Calculated properties

We ran DFT (r2SCAN) on ordered GaP0.5As0.5 in Cm, No. 8 (+2% (010) biaxial strain) and found that its unit-cell edge length a is 13.29 Å, its b-axis length is 3.894 Å, its c-axis lattice parameter is 6.943 Å, its volumetric mass density is 4.606 g/cm³, its mean nearest-neighbour distance is 2.408 Å and its minimum first-shell distance around As is 2.448 Å.
We ran DFT (r2SCAN) on CoPt2Al4 in C2/m, No. 12 (remark: doubtful: it includes the strain energy of another functional's geometry) and found that its formation energy is -0.58 eV atom⁻¹.
We ran DFT (r2SCAN) on Hf4Co3Au in Pm, No. 6 and found that its density of states within about 0.2 eV of the Fermi energy is 0.694 states/eV per atom.
When ZrMo3Se2Te6 in P3m1, No. 156 is calculated with vdW-DF2, the formation energy is -0.37 eV atom⁻¹.
We ran r2SCANh on Pb2SnZnS4 in Pm, No. 6 (4 GPa) and found that its calculated E_g (direct) is 2.034 eV.
When C10H14FeN4O12 in P-1, No. 2 (2 GPa) is calculated with rVV10 (remark: doubtful: two programs disagree under rVV10), the maximum local spin moment is 3.526 μB.
When C10H10Br2N2 in P-1, No. 2 (2 GPa) is calculated with rVV10, the calculated E_g (direct) is 0.962 eV.
We ran hybrid DFT (HSE06) on CdO in Fm-3m (-1.5% uniaxial strain along [001]) and found that its calculated E_g (direct) is 2.170 eV, its strain energy per atom is 1.413 meV per atom and its uniaxial stress (tension positive) is -2.216 GPa. When CdO (Fm-3m) is measured, the smallest direct gap is 2.29 eV (polycrystal, Burstein-shifted, degenerate n-type, 0.9-1.6e20 electrons per cm3, photocurrent quantum-yield spectra).
We ran HSE06+D3 on C3S8 in P-1, No. 2 (1 GPa) and found that its V/N is 20.2 A^3/atom. When C3S8 (P-1) at ambient pressure is measured, the volume is 20.98 Å³/atom (diffraction).
When BaLa2Nb2O9 in I4/mmm, No. 139 (ε_[100] = +1%, uniaxial) is calculated with DFT (r2SCAN), the strain energy per atom is 1.073 meV per atom and the uniaxial stress (tension positive) is 2.544 GPa.
We ran DFT (r2SCAN) on ordered Al0.75Ga0.25 in Pm-3m, No. 221 and found that its V/N is 16.1 A^3/atom.
We ran DFT (LDA) on FeV2InN in P4/mmm, No. 123 (same cell size and shape as FeCo2InN) and found that its density of states within about 0.2 eV of the Fermi energy is 0.854 states/eV per atom, its spin polarization around the Fermi energy is -16.22 % and its maximum local spin moment is 1.625 μB.
We ran rMS-RPBEl on TiMn2Se6 in P-3m1 (at 4 GPa) and found that its magnetic moment per atom is 0.66 Bohr magnetons per atom.
We ran DFT (r2SCAN) on Ir2Ga2Ge in P-3m1, No. 164 and found that its volumetric mass density is 12.43 g/cm³, its mean nearest-neighbour distance is 2.530 Å, its unit-cell edge length a is 4.047 Å, its c-axis lattice parameter is 5.616 Å and its average distance from the Ir site to its 11 nearest neighbors is 2.734 Å.
When Ca4Ti3O10 in I4/mmm, No. 139 is calculated with DFT-PBEsol, the hole eff. mass (directional harmonic avg.) is 1.257 m_e.
We ran DFT (LDA) on Pt5NiP in P4/mmm, No. 123 and found that its calculated E_gap is 0.00 eV.